In experiments on HfO2 (phase not stated), the electron affinity is 2.5 eV. Within HSE06@PBE, the (001) face of OII-HfO$_{2}$ (13.0-Å-thick slab) is found to have a CBM depth below vacuum of 3.39 eV.

Within DFT (PBEsol), ordered ZnSi$_{0.5}$Ge$_{0.5}$N$_{2}$ (space group Pc) (remark: doubtful: it includes the strain energy of another functional's geometry) is found to have an energy of mixing ΔE$_{mix}$ (reference states: ZnGeN$_{2}$ and ZnSiN$_{2}$, both in space group Pna21) of 2.445 meV per atom.

Within r2SCAN meta-GGA, a neutral Zn monovacancy (V$_\text{Zn}$) in cubic KZnF$_{3}$ (periodic cell with 35 atoms) is found to have a calculated widest gap in the density of states around E$_{F}$ of 5.295 eV and a calculated HOMO-LUMO energy gap ΔE$_{HL}$ of 0.000 eV.

ordered Cd$_{0.5}$Zn$_{0.5}$Al$_{0.5}$Ga$_{1.5}$O$_{4}$ (space group R3m) was studied in PBEsol+U (remark: doubtful), where its directionally averaged hole effective mass (harmonic mean) equals 1.053 m_e.

Within DFT (PBE), a neutral Cs-on-Rb antisite in CsRbKCrF6 (space group F-43m) (40-atom cell) is found to have a net spin magnetisation per cell of 12 Bohr magnetons and a highest spin magnetic moment among all atomic sites of 3.006 Bohr magnetons.

Zn2SSe (space group R3m) was studied in PBE0@PBE, where its calculated bandgap energy equals 3.33 eV.

Within DFT (PBE), Sn substituting for Al (site 7 of 7) in Al13Os4 (space group P-1) (1 in 26) is found to have a near-Fermi-level density of states (DOS, window half-width ≈ 0.4 eV) of 0.230 states/eV per atom.

A neutral Al-on-Ga antisite (Al$_\text{Ga}$) (site 2 of 2) in ordered Ga$_{0.5}$Al$_{0.5}$N (space group P3m1) (vs. pure elements, 32 atoms/cell) was studied in PET-OMat-S+D3(BJ) (machine-learned potential), where its E$_{form}$ equals -1.89 eV.

Within PET-MAD-S 1.6 (machine-learned potential), Al5 As4 Ga1 Sb2 (space group Pmm2) is found to have a longitudinal sound velocity v$_{l}$ (polycrystalline) of 5.086 km s⁻¹, a speed of sound (shear waves, polycrystal) of 2.910 km s⁻¹ and a Debye temperature from elastic constants of 329.6 K.

In the lab, Rh2P (Fm-3m) shows a volume of 13.90 Å³/atom (diffraction). Within DFT (PBEsol), antifluorite Rh$_{2}$P is found to have a volume per atom of 13.7 A^3/atom.

A (110) film of Co1 Mn1 Ni1 Pt1 (thickness ≈ 8 Å, indices referred to the ordered cell, W substituted for the outermost Mn) was studied in r2SCAN meta-GGA, where its near-Fermi-level density of states (DOS, window half-width ≈ 0.2 eV) equals 0.716 states/eV per atom, its spin polarisation near the Fermi level equals -31.13 % and its highest spin magnetic moment among all atomic sites equals 3.349 Bohr magnetons.

Within MACE-MPA-0 (machine-learned potential), the (110) surface of W6C5 (space group C2/m) (8.7 Å film) is found to have a surface energy per unit area of 2.52 J/m².

Within rSCAN, the (11$\bar{2}$0) face of B2 N1 P1 (space group R3m) (8.6-Å-thick slab) is found to have an IP of 5.07 eV.

Within PET-OMAD-S (machine-learned potential), RuRhAl2 (space group P4/mmm) is found to have an elastic modulus C$_{44}$ of 119.4 GPa and a Poisson's ratio (Voigt–Reuss–Hill average) of 0.263.

WIr3O8 (space group R-3) was studied in DFT (PBEsol), where its E$_{f}$ equals -1.14 eV atom⁻¹.

A N atom occupying a C lattice site (N$_\text{C}$) (site 3 of 6) in C6 Si5 Sn1 (space group P3m1) (N doping level: 16.7%) was studied in rev-vdW-DF2, where its calculated HOMO-LUMO energy gap ΔE$_{HL}$ equals 0.000 eV.

The (111) face of Ni1 Ti2 (space group Fm$\bar{3}$m) (6.7-Å-thick slab) was studied in DFT (PBEsol), where its near-Fermi-level density of states (DOS, window half-width ≈ 0.2 eV) equals 2.033 states/eV per atom.

Within PBE0@PBE, the (110) face of chalcopyrite AgGaS$_{2}$ (18.0-Å-thick slab) is found to have a CBM depth below vacuum of 3.81 eV.

A neutral Ta vacancy in TaNb3N4 (space group Pmm2) (32-atom cell, from the pure elements) was studied in r2SCAN meta-GGA, where its E$_{form}$ equals 2.08 eV.

Within DFT (PBEsol), a neutral Si-on-W antisite in W2MoSi6 (space group Fmmm) (27-atom cell) is found to have a near-Fermi-level density of states (DOS, window half-width ≈ 0.4 eV) of 0.234 states/eV per atom.

Within MACE-MPA-0 (machine-learned potential), Sn substituting for Sb in a sheet of Bi2Sb2SeTe5 (1 in 4) is found to have a substitution energy E$_{sub}$ of -0.25 eV.

Experiment gives WTe2 (1T', 6-layer polytype) a band gap of 0.06 eV (quantum spin Hall monolayer on bilayer graphene/6H-SiC, scanning tunneling spectroscopy). 2H-WTe$_{2}$ was studied in PBE0@PBE, where its calculated widest gap in the density of states around E$_{F}$ equals 1.848 eV and its calculated HOMO-LUMO energy gap ΔE$_{HL}$ equals 1.848 eV.

A neutral W-on-Te antisite (W$_\text{Te}$) (site 3 of 6) in a sheet of ordered W$_{0.25}$Mo$_{0.75}$Se$_{0.5}$Te$_{1.5}$ (periodic cell with 24 atoms) was studied in rVV10 (remark: doubtful), where its work function Φ equals 4.88 eV.

Within PBE+D3(BJ), a sheet of Bi3 Sb1 Te6 (space group Cm) (thickness of 2 layers) (remark: doubtful) is found to have a CBM depth below vacuum of 4.41 eV.

Experimentally, Cu2O (Pn-3m) has an electron affinity of 3.1 eV (approximate value). Within DFT (PBEsol), the (111) surface of Cu2O (space group Pn-3m) (7.3 Å film) is found to have a CBM depth below vacuum of 4.26 eV.

A sheet of Sb2STe2 (space group R3m) (2 layers) was studied in PBEsol+D3(BJ) (remark: doubtful), where its IP equals 4.10 eV.

Within DFT (PBEsol), the (100) surface of Cu2Sb-type MnAlGe (space group P4/nmm) (9.6 Å film) is found to have a net magnetic moment μ of 0.74 μB per atom.

Within DFT (PBE), the (11-20) surface of GaInSb2 (space group P3m1) (8.8 Å film) is found to have an IP of 4.74 eV.

The (100) face of Ba2 O3 Pd1 (space group Immm) (3.9-Å-thick slab) was studied in DFT (PBE), where its IP equals 1.74 eV.

Within DFT-LDA, the (110) surface of NiO (space group Fm-3m) (8.6 Å film) (remark: doubtful) is found to have a ⟨d$_{NN}$⟩ of 1.951 Å, a film thickness measured between the outermost atomic centers of 7.083 Å and a shortest interatomic distance of 1.873 Å.

Within DFT-LDA, Ir1 Nb1 Ta2 (space group Fm$\bar{3}$m) is found to have a near-Fermi-level density of states (DOS, window half-width ≈ 0.2 eV) of 0.463 states/eV per atom and an average electron speed at the Fermi level of 3.588 10⁵ m/s.

R8 Ge (space group R-3) was studied in DFT (PBE), where its near-Fermi-level density of states (DOS, window half-width ≈ 0.4 eV) equals 0.165 states/eV per atom.